Computed values

At the r2SCAN+D3(BJ) level, Hf2Zr2Se7Te (space group Cm, no. 8) shows a minimum distance from Zr to its nearest neighbors of 2.669 Å and a first-shell Zr bond distance (max.) of 2.894 Å.

At the r2SCAN level, Pb2Lu2O5 (space group P4/mmm, no. 123) shows a V/N of 16.2 Å^3/atom.

According to HISS, Pt2NiAgCo8 (space group P2/m, no. 10) (ε_[010] = -1%, uniaxial) has a theoretical VBM–CBM gap of 0.00 eV.

At the PBEsol level, Lu3CAs (space group Cmcm, no. 63) shows a lowest q = 0 optical phonon frequency ν_opt (minus sign if imaginary) of 57.59 cm^-1.

At the HSE06 level, orthorhombic SrCuO2 (ε_[001] = -3.6%, uniaxial) shows a mean density of states in a window of roughly ±0.2 eV centred on E_F of 0.107 states/eV per atom.

At the r2SCAN level, NiCu6Al (space group P4/mmm, no. 123) shows a compression modulus of 165 GPa.

According to LDA, Ti2N2O (space group Cmc21, no. 36) has a theoretical VBM–CBM gap of 2.08 eV.

Experiment gives Li2HfF6 (P-31m) at ambient pressure a volume of 11.06 Å³/atom (293 K, diffraction). According to HISS+SOC, lithium hexafluorohafnate (space group P-31m, no. 162) (at 6 GPa) has a V/N of 10.2 Å^3/atom.

At the PBEsol level, Cu3Co4Ni5 (space group Pmm2, no. 25) (at 5 GPa) shows a V/N of 10.4 Å^3/atom.

At the PBEsol level, Cs4Pb4I3Cl9 (space group Pm) (+2% biaxial strain in the (100) plane) shows a V/N of 36.5 Å^3/atom.

At the CHGNet 0.3.0+D3(BJ) (machine-learned potential) level, C4Cl3CoO4Si (space group R3, no. 146) (ε_[11-20] = +0.75%, uniaxial) shows a V/N of 18.8 Å^3/atom.

According to r2SCAN-L, Ga4Al3PAs6 (space group R3m, no. 160) has a m_e* of 0.09 m0.

Measurements on unstrained C14H18Au2Cl4N2 (C2/m) find a volume of 11.88 Å³/atom (298 K, diffraction). According to r2SCAN+D3(BJ), C14H18Au2Cl4N2 (space group C2/m, no. 12) (+0.75% isotropic strain within the (001) plane) has a V/N of 11.1 Å^3/atom.

According to r2SCAN, Swarts reagent (space group P63/mmc, no. 194) has a 50th-percentile optical transition energy of 7.033 eV.

At the r2SCAN level, kyanite (Al2SiO5) (-3.6% isotropic strain within the (100) plane) (remark: doubtful: two programs disagree under PBEsol) shows an E_strain of 35.71 meV atom⁻¹.

Experimentally, Cu3N (Pm-3m) has a volume of 13.87 Å³/atom (diffraction). According to r2SCAN, tricopper nitride (space group Pm-3m, no. 221) has a V/N of 13.6 Å^3/atom.